Q: What does HSE06 give for CsPbBr3 [R-3c] (+1.5% biaxial strain in the (0001) plane) (remark: without LO-TO splitting)?
A: The highest Γ-point phonon frequency is 150 cm^-1.

Q: What does HISS give for monoclinic SrPtP$_2$ (strontium platinum phosphide) [P2/m, No. 10]?
A: The compression modulus is 82 GPa.

Task: estimate the LC-ωPBE result for trigonal Li$_3$LaSb$_2$ (lithium lanthanum antimonide) [P-3m1, No. 164].
Answer: calculated lowest direct bandgap 5.112 eV

Q: What does r2SCAN give for rhombohedral Hg$_4$Zn$_3$Se$_2$Te$_5$ [R3m, No. 160] (+0.8% biaxial strain in the (11-20) plane) (remark: without LO-TO splitting)?
A: The highest Γ-point phonon frequency is 210 cm^-1.

Q: What does PBEsol give for HfNbC2 [P4/mmm]?
A: The density is 10.61 g/cm³, the ⟨d$_{NN}$⟩ is 2.257 Å, the lattice constant a is 3.200 Å, the unit-cell edge length c is 4.514 Å and the average distance from the Nb site to its 6 nearest neighbors is 2.261 Å.

Q: What does PET-OMAD-S (machine-learned potential) give for cubic MgTiIrGa intermetallic [F-43m, No. 216]?
A: The compression modulus is 150 GPa.

Task: estimate the vdW-DF3-opt2 result for trigonal Ba$_3$SnTi$_2$O$_9$ (barium tin titanium oxide) [P-3m1, No. 164].
Answer: CBM effective mass 1.39 m0

Task: estimate the HSEsol result for hexagonal MgZr$_4$InC$_2$ (magnesium zirconium indium carbide) [P-6m2, No. 187].
Answer: volume 18.3 Å³/atom

Q: What does r2SCAN+SOC give for orthorhombic Ag$_4$Al$_3$ intermetallic [Immm, No. 71] (-1% biaxial strain in the (001) plane)?
A: The DOS within ~0.2 eV of E$_F$ is 0.231 states/eV per atom.

Q: What does r2SCAN+D3(BJ) give for Al5PAsSb3 [Imm2]?
A: The CBM effective mass is 0.40 m0.

Task: estimate the r2SCAN result for trigonal ZnSe (zinc selenide) [P3m1, No. 156] (+1% biaxial strain in the (0001) plane) (remark: without LO-TO splitting).
Answer: highest Γ-point phonon frequency 243 cm^-1
Experiment gives unstrained ZnSe (zincblende, F-43m) a highest zone-centre phonon of 207 cm⁻¹ (Raman scattering).

Q: What does HSE12 give for α′-Ag$_3$In [Pm-3m, No. 221]?
A: The wavenumber of the lowest-lying optical phonon at the Brillouin zone centre (negative if imaginary) is 92.85 cm^-1.

Q: What does r2SCAN+SOC give for tetragonal HfAu$_5$Al$_4$ intermetallic [P4/mmm, No. 123]?
A: The ΔH$_f$ is -0.36 eV/atom.

Task: estimate the r2SCAN result for zincblende BP [F-43m, No. 216].
Answer: Tr(κ$_L$)/3 at 300 K 472.2 W/m·K and average lattice thermal conductivity of the isotopically pure crystal at 300 K 525.0 W/m·K
Experiment gives BP (F-43m) a thermal conductivity of 460 W/(m K) (zincblende).

Task: estimate the r2SCAN result for orthorhombic AlSe (aluminum selenide) [Pnnm, No. 58].
Answer: volume 26.7 Å³/atom

Task: estimate the rMS-RPBEl result for rhombohedral ordered MgSe$_{0.5}$Te$_{0.5}$ [R-3m, No. 166].
Answer: reciprocal of the direction-averaged inverse hole effective mass 0.332 m0 and energy difference ΔE with respect to the P3m1 phase 58.92 meV per atom

Task: estimate the rVV10 result for CsScS2 [P63/mmc].
Answer: wavenumber of the lowest-lying optical phonon at the Brillouin zone centre (negative if imaginary) 49.61 cm^-1

Q: What does GAM give for tetragonal BaTa$_2$O$_6$ (barium tantalum oxide) [P4/mmm, No. 123]?
A: The ΔH$_f$ is -2.53 eV/atom.

Q: What does HSE06 give for rhombohedral Hg$_4$ZnS$_4$Se [R3m, No. 160] (on the lattice of Cd4ZnS4Se)?
A: The calculated lowest direct bandgap is 0.710 eV.

Task: estimate the PBEsol+U result for rutile VO$_2$ [P4$_2$/mnm, No. 136] (on the lattice of CrO2).
Answer: net spin moment 0.33 Bohr magnetons per atom

Task: estimate the HSE06 result for tetragonal InAl$_3$P$_2$As$_2$ [P-4m2, No. 115] (-1% uniaxial strain along [110]).
Answer: calculated E$_{gap}$ 1.96 eV

Q: What does PET-OMat-S (machine-learned potential) give for half-Heusler ZrCoAs (+2.4% biaxial strain in the (001) plane, other dimensions held)?
A: The elastic strain energy is 18.85 meV per atom and the mean in-plane stress (negative in compression) is 7.224 GPa.

Task: estimate the evGW0@r2SCAN result for monoclinic Ca$_6$S$_5$Se [C2/m, No. 12] (-2% uniaxial strain along [100]).
Answer: calculated E$_{gap}$ 4.31 eV

Q: What does HISS give for NiAs-type NbS [P63/mmc] (+2% uniaxial strain along [1-100])?
A: The DOS within ~0.2 eV of E$_F$ is 0.483 states/eV per atom, the mean Fermi velocity ⟨v$_F$⟩ is 7.433 10⁵ m/s, the elastic strain energy is 4.165 meV per atom and the uniaxial stress σ (positive in tension) is 4.483 GPa.